formula & space group & case & expt. & functional & remark & result \\
\hline
Pd₁₂W & Im3̄ & neutral interstitial C, 26-site supercell & - & r2SCAN meta-GGA & - & maximum host-atom displacement 0.069 Å \\
Bi₆LaCa & P4/mmm & - & - & r2SCAN meta-GGA & - & electronic DOS in a window of about ±0.4 eV centered on the Fermi energy 0.545 states/eV per atom \\
RaLi₂GeSe₄ & I4̄2m & - & - & r2SCAN meta-GGA & - & unit-cell edge length a 7.053 Å; c lattice constant 8.641 Å \\
W₅Nb₃ & Im3̄m & - & - & DFT (PBEsol) & - & electronic DOS in a window of about ±0.4 eV centered on the Fermi energy 0.516 states/eV per atom \\
VScO₄ & P2/c & - & - & DFT (PBEsol) & - & wavenumber of the lowest-lying optical phonon at the Brillouin zone centre (negative if imaginary) 82.65 cm^-1 \\
Sn₂Zn₂KRb₃ & Pm & Sr-for-Rb substitution (site 3 of 3), 1 out of 12 & - & HSE06 hybrid DFT & - & calculated max. energy gap near E_F 0.608 eV; calculated E_gap (HOMO-LUMO) 0.000 eV \\
ScGeSe₃ & Cmc2₁ & sheet, 1 monolayer & - & HSE06 hybrid DFT & - & calculated energy gap 0.00 eV \\
AlZnCu₂Te₄ & I4̄2m & - & - & HISS & - & electronic DOS in a window of about ±0.4 eV centered on the Fermi energy 0.386 states/eV per atom \\
theta-TaN & P-6m2 & (11-20) surface, 7.3 Å film & - & r2SCAN meta-GGA & - & average nearest-neighbor distance 2.144 Å; separation of the film's two opposite outermost atomic planes 5.703 Å; shortest interatomic distance 2.055 Å \\
La2BiO2 & I4/mmm & Hf substituting for Bi, 1 in 5 & - & PET-OMat-S (machine-learned potential) & - & substitutional energy 3.01 eV \\
TiVMo2Pd2 & Imma & - & - & r2SCAN meta-GGA & - & heat of formation -0.31 eV atom⁻¹ \\
Mo₁₀Si₅P & C2 & neutral Si vacancy (next to 8 Mo and 2 P), 32-site supercell & - & r2SCAN meta-GGA & - & mean outward displacement of first-shell atoms from the defect site -0.046 Å; maximum host-atom displacement 0.189 Å \\
Zn₂RuY & I4/mmm & - & - & rev-vdW-DF2 & - & electronic DOS in a window of about ±0.4 eV centered on the Fermi energy 0.374 states/eV per atom \\
GaCo₂Ir(110) surface & F4̄3m & 6.2 Å slab & - & vdW-DF & doubtful: it includes the strain energy of another functional's geometry & surface energy 1.63 J m-2 \\
dolomite-type CoCaC₂O₆ & - & neutral Co vacancy, 40-site supercell & - & r2SCAN+rVV10 & - & net magnetic moment of the simulation cell (spin only) 11 μ_B; largest single-site spin moment (m_max) 3.000 μ_B \\
AlCa₂Si & Amm2 & - & - & DFT-LDA & - & bulk modulus B_0 48 GPa \\
orthorhombic BeSiN₂ & - & Ge-for-Si substitution, 1 out of 8 & - & HSE06 hybrid DFT & doubtful: it includes the strain energy of another functional's geometry & substitutional energy 2.60 eV \\
IrNb₄Ti₄(100) surface & I4/mmm & 9.6 Å slab & - & r2SCAN meta-GGA & - & average nearest-neighbor distance 2.692 Å; separation of the film's two opposite outermost atomic planes 7.918 Å; shortest interatomic distance 2.600 Å \\
Al₂Ga₃N₂SbP₂ & Cm & - & - & DFT (PBEsol) & - & atomic volume 17.0 Å^3/atom \\
Zn₃AuSr(100) surface & I4mm & 6.4 Å slab & - & HSE06 hybrid DFT & - & calculated energy gap 0.00 eV \\
Rh₂Sc₃Mg₃ & P6̄2m & Lu-for-Sc substitution, 1 out of 9 & - & r2SCAN meta-GGA & - & electronic DOS in a window of about ±0.4 eV centered on the Fermi energy 0.684 states/eV per atom \\
Al₃Pt₁₂Nb & P4/mmm & Cd-for-Al substitution (site 2 of 2), 1 out of 6 & - & v2-sregTM & - & electronic DOS in a window of about ±0.4 eV centered on the Fermi energy 0.506 states/eV per atom \\
RhTiAs(101̄0) surface & P6̄2m & 16.7 Å slab & - & HSE06 hybrid DFT & - & electronic DOS in a window of about ±0.2 eV centered on the Fermi energy 0.367 states/eV per atom \\
SnPdZr & P6₃/mmc & neutral Sn vacancy, 36-site supercell & - & HSE03 & - & electronic DOS in a window of about ±0.4 eV centered on the Fermi energy 0.423 states/eV per atom \\
willemite (Zn₂SiO₄) & - & - & formation enthalpy = -1643 kJ/mol (298 K, Kubaschewski's thermochemical tables) & r2SCAN+rVV10 & - & heat of formation -2.29 eV atom⁻¹ \\
Pb₂SeTe(100) surface & I4₁/amd & 6.3 Å slab & - & DFT-LDA & - & E_vac − E_CBM 3.52 eV \\
Ca₃BPO₃ & P6₃/mmc & neutral interstitial P, 48-site supercell & - & SOGGA & - & net magnetic moment of the simulation cell (spin only) 1 μ_B; largest single-site spin moment (m_max) 0.152 μ_B \\
Zn₅HgMg₂S₈ & P3m1 & P-for-S substitution (site 3 of 8), 1 out of 24 & - & rMS-RPBEl & doubtful & net magnetic moment of the simulation cell (spin only) 0.215 μ_B; largest single-site spin moment (m_max) 0.046 μ_B \\
Ca3ZnPS2Cl & Immm & - & - & r2SCAN meta-GGA & - & average distance between Zn and its 6 nearest neighbours 2.778 Å \\
SrCu2O3 & Cmmm & Zn substituting for Cu, 1 in 12 & - & HSE06 hybrid DFT & - & electronic DOS in a window of about ±0.4 eV centered on the Fermi energy 0.221 states/eV per atom \\
VAg₂KO₄(100) surface & I4̄2m & 5.8 Å slab & - & DFT (PBEsol) & - & E_vac − E_CBM 4.19 eV \\
In₂CdGeN₄ & I4̄2m & - & - & DFT (PBEsol) & - & bulk modulus B_0 146 GPa \\